Simulation summary

Formula & Space group & Case & Functional & Result & experimental value \\
\hline
RbKZn$_{2}$Sb$_{2}$ & No. 164 & - & DFT (LDA) & E$_{f}$ -0.35 eV atom⁻¹ & - \\
CuSbTe & No. 15 & at the lattice parameters of AuSbTe & DFT (r2SCAN) & avg. NN distance r$_{NN}$ 2.615 Å & - \\
ScAsS & P4/nmm & - & DFT (LDA) & cell volume per atom 17.4 A^3/atom & - \\
B2S3 & Cmc21 & -0.5% uniaxial strain along [100] & DFT-PBEsol & cell volume per atom 13.9 A^3/atom & unstrained B2S3 (P21/c): volume = 20.04 Å³/atom (diffraction) \\